compound, symmetry, experiment, theory, elastic constant C33 [GPa], elastic constant C44 [GPa], elastic constant C66 [GPa]
palladium cobalt oxide delafossite, -, -, DFT (r2SCAN), 595, 60.6, 109
zinc-blende CuCl, F-43m, C44 = 13.6 GPa (nantokite), HSEsol, 64.6, 17.3, 17.3
gray antimony (Sb), -, "C33 = 44.9 GPa (α-As type), C44 = 39.5 GPa (295 K, quoted from Pace et al.), C66 = 34.2 GPa (single crystal, 298 K)", BEEF-vdW, 18.3, 18.3, 25.5
α-tungsten monoboride, -, -, RPBE, 549, 218, 243